Computed values

formula & space group & method & volume [Å³/atom] & experimental value \\
\hline
H2 Li2 Pd1 Pt1 & P4/mmm & vdW-DF-cx & 9.8 & - \\
Al2 C1 F2 & P$\bar{3}$m1 & r2SCAN+D4 & 10.4 & - \\
Ir2 Se2 Y7 & Imm2 & r2SCAN+rVV10 & 24.8 & - \\
Cl3 Lu1 & P6$_{3}$/mmc & HSE06+D3 & 30.2 & - \\
Bi2 O9 Sr1 Ta2 & I4/mmm & r2SCAN & 13.4 & volume = 13.85 Å³/atom (diffraction) \\
S1 Se2 Ti2 & Immm & r2SCAN & 19.3 & - \\
Bi4 Dy4 Pd2 Rh3 & P$\bar{4}$3m & r2SCAN & 22.9 & - \\
In1 Li1 Mg1 Pd1 & F$\bar{4}$3m & r2SCAN & 16.9 & - \\
TlCuSnS3 & Cmcm & r2SCAN & 22.1 & - \\
Rh1 Ti2 & I4/mmm & r2SCAN+rVV10 & 15.1 & - \\
As1 O5 Ta1 & P4/n & r2SCAN & 12.4 & - \\
CuScS2 & P3m1 & HSE06 & 18.4 & volume = 18.40 Å³/atom (diffraction) \\
Bi2 S2 Te1 & R3m & r2SCAN+D4 & 29.0 & - \\
TiCuGa & P63/mmc & r2SCAN & 14.3 & - \\
Ruddlesden-Popper SrLa2Al2O7 & I4/mmm & r2SCAN & 12.1 & - \\
I1 K1 O3 & R3c & r2SCAN & 17.8 & I1 K1 O3 (P1): volume = 17.76 Å³/atom (diffraction) \\
chalcopyrite MgSiP2 & I-42d & r2SCAN & 20.9 & volume = 20.65 Å³/atom (diffraction) \\
Cl6 Li2 Te1 & P$\bar{3}$1m & r2SCAN+rVV10 & 22.0 & - \\
CsHgSb & P63/mmc & PBEsol & 39.2 & - \\
Ca1 Ge3 Y4 & P$\bar{3}$1m & r2SCAN & 25.5 & - \\
Bi1 Cl2 La1 O2 & Pmma & r2SCAN & 19.4 & - \\
Na1 Ni3 S2 Sn1 & R$\bar{3}$m & r2SCAN & 17.7 & - \\
Ho9 O28 Ta1 Ti6 & R$\bar{3}$m & r2SCAN & 11.9 & - \\
Be3 Pt1 Sc3 Si2 & P$\bar{6}$2m & r2SCAN & 14.9 & - \\
Th2Pd2In & P4/mbm & r2SCAN & 24.0 & - \\
Ge3 Sr1 & Pm$\bar{3}$m & PBEsol & 21.3 & - \\
I1 Nb1 O2 & Ama2 & rev-vdW-DF2 & 19.4 & - \\
I1 Li1 O3 & P6$_{3}$ & r2SCAN & 13.3 & volume = 13.44 Å³/atom (diffraction) \\
Mo2 O15 Te2 W1 & P1 & r2SCAN & 12.3 & - \\
Os3RhSi4 & Im-3m & r2SCAN & 12.7 & - \\
Ca1 Cd2 Na1 & Fm$\bar{3}$m & PBE & 27.7 & - \\
Be1 Os3 Y2 & R$\bar{3}$m & PBEsol & 16.7 & - \\